| crystal | symmetry | functional | remark | result | lab value |
|---|---|---|---|---|---|
| FeTaTe3 | P2_1/m, #11 | r²SCAN+D3(BJ) | - | volume 25.9 Å³ per atom | FeTaTe3 (P21): volume 25.28 Å³/atom (diffraction) |
| SrCaZnN2 | I4mm, #107 | optB86b-vdW | - | volume 17.5 Å³ per atom | - |
| Hf3LiAl2 | P4/mmm, #123 | r²SCAN+SOC | - | formation energy -0.12 eV per atom | - |
| K3LuBr6 | C2/m | DFT (r2SCAN) | without LO-TO splitting | highest zone-center phonon 170 cm⁻¹ | - |